Experimentally, BiOBr (P4/nmm) has a band gap of 2.7 eV (matlockite, approximate value). We ran hybrid DFT (HSE06) on tetragonal BiOBr in P4/nmm and found that its calculated band gap is 3.0 eV.
When the (001) surface of TaNbW in Fmm2 is calculated with DFT (PBEsol), the γ<sub>surf</sub> is 2.6 J/m^2.
We ran DFT (r2SCAN) on Fe<sub>14</sub>CoAl in R3m, #160 and found that its magnetic moment is 2.4 μB per atom.
When Ca12BiFe4Al3Zr8Si4O48 in C2 is calculated with r²SCAN+U, the calculated band gap is 2.5 eV.
We ran DFT (r2SCAN) on CaLaPt<sub>2</sub> in Amm2, #38 and found that its formation energy is -1.1 eV/atom.
We ran DFT (r2SCAN) on Ta4Ni3 in P6/mmm and found that its volumetric mass density is 14.66 g/cm3, its formation energy ΔE<sub>cp</sub> relative to the most competing phases is 62 meV atom⁻¹, its cohesion energy is 6.75 eV/atom and its electronic density of states at the Fermi level N(E<sub>F</sub>) is 0.90 per eV per atom.
When Pt<sub>2</sub>TiSi in Cmcm, #63 is calculated with DFT (r2SCAN), the bulk modulus is 220 GPa.
When Y<sub>3</sub>InO<sub>6</sub> in R-3, #148 is calculated with hybrid DFT (HSE06), the HSE06 minimum same-k energy spacing from the lowest conduction band to the next near the conduction band minimum (up to 5 eV) is 1.29 eV.
When the (310) surface of Ba4HfTi3O12 in I4mm is calculated with HSE06, as a correction to r²SCAN+rVV10 (remark: from the mean of two faces 0.7 eV apart; a learned potential puts a cut that couldn't be used 0.15 J/m² lower; the crystal distorts in a learned potential), the HSE06-calculated ionization energy (IE) is 6.25 eV and the HSE06 electron affinity of the most stable surface is 2.64 eV.
We ran DFT (r2SCAN) on Fe<sub>4</sub>Co in I4/mmm, #139 and found that its rigidity modulus is 93 GPa and its Young's modulus E is 240 GPa.
We ran DFT (LDA) on H at an interstitial site (H<sub>i</sub>) in Ta<sub>3</sub>B<sub>2</sub> in P4/mbm, #127 and found that its H–host binding energy for a single guest atom is 0.04 eV, its change in cell volume induced by one extra hydrogen atom is 2.5 Å3 and its change in total magnetization of the cell upon insertion of one H atom is 0.00 μB.
When Cu2InAlTe4 in I-4 is calculated with the study of doping limits (r²SCAN, against HSE06's band edges), the CBM energy minus n-type Fermi-level pinning energy is 0.676 eV and the p-type pinning energy relative to the VBM is -0.25 eV.
We ran r²SCAN, against HSE06's band edges on Zn at an interstitial site (Zn<sub>i</sub>) in Ag<sub>2</sub>(ClO<sub>4</sub>)(SCN) in C2/c, #15 and found that its donor ionisation energy (E<sub>C</sub> − E<sub>D</sub>) is 2.12 eV and its distance of the deepest charge transition level from the closer band edge is 1.93 eV.
We ran r²SCAN+rVV10 on Ni at an interstitial site (Ni<sub>i</sub>) in MgHg<sub>2</sub>Te<sub>3</sub> in Cc, #9 and found that its Ni–host binding energy for a single guest atom is -1.61 eV, its change in cell volume induced by one extra nickel atom is 3.2 Å3 and its change in total magnetization of the cell upon insertion of one Ni atom is 0.00 μB.
When the (012) surface of HfZrN in Pmn21 is calculated with the study of adsorption in HSE06 (starting from r²SCAN's structures), the HSE06 ΔE<sub>ads</sub>(H) is -1.454 eV.
We ran RPA, on RPBE's structures on the (100) surface plane of La<sub>3</sub>MgN in Pm-3m, #221 (sites: 1) and found that its H adsorption energy (RPA) is -0.70 eV.
We ran r²SCAN+rVV10 on Sr<sub>3</sub>ZrO<sub>5</sub> in I4/mcm, #140 and found that its rigidity modulus is 38 GPa and its Young's modulus E is 98 GPa.
We ran HSEsol on HfW2O8 in C2/c and found that its magnetic moment is 0.0 μB per atom.
When Ba<sub>3</sub>Bi<sub>4</sub> in Fdd2, #43 is calculated with r²SCAN+rVV10, the formation energy is -1.0 eV/atom.
When vanadium-site Hf (Hf<sub>V</sub>) in zircon-type lanthanum vanadate is calculated with the study of a defect (r²SCAN, along one configuration coordinate), the FWHM of the defect emission band at 300 K is 0.60 eV and the Huang-Rhys factor of the defect is 20.2.
We ran a Pourbaix diagram (r²SCAN, with tabulated energies of ions and oxides) on LaMgSn2 in I-42m (pH: 7) and found that its aqueous decomposition free energy ΔG<sub>pbx</sub> at 1.23 V and pH 7 is 6.20 eV/atom, its fraction of non-O, non-H atoms dissolved or released as gas at pH 7 and 1.23 V is 50 % and its volume of O-bearing solid corrosion products normalized to the volume of material consumed (pH 7, 1.23 V) is 0.7.
We ran r²SCAN+rVV10 on Ca<sub>3</sub>Hg in Pnma, #62 and found that its Wulff shape elongation is 1.06, its ECS flatness is 1.005, its percentage of total facet area from the dominant form in the equilibrium morphology is 14 %, its mean surface energy of the equilibrium morphology is 0.67 J/m^2, its formation energy E<sub>f</sub> of 5 nm NPs is -0.166 eV/atom and its equilibrium morphology sphericity is 0.97.
When TlNiF6 in R-3 is calculated with r²SCAN+rVV10, the rigidity modulus is 23 GPa and the Young's modulus E is 60 GPa.
We ran r²SCAN+rVV10 on CaGd<sub>2</sub>Te<sub>4</sub> in P2/m, #10 (remark: the magnetic order is undecided) and found that its maximum local magnetic moment is 7.03 μB, its saturation magnetization is 0.00 T and its lowest energy among non-FM spin configurations, referenced to FM is -1 meV per magnetic atom.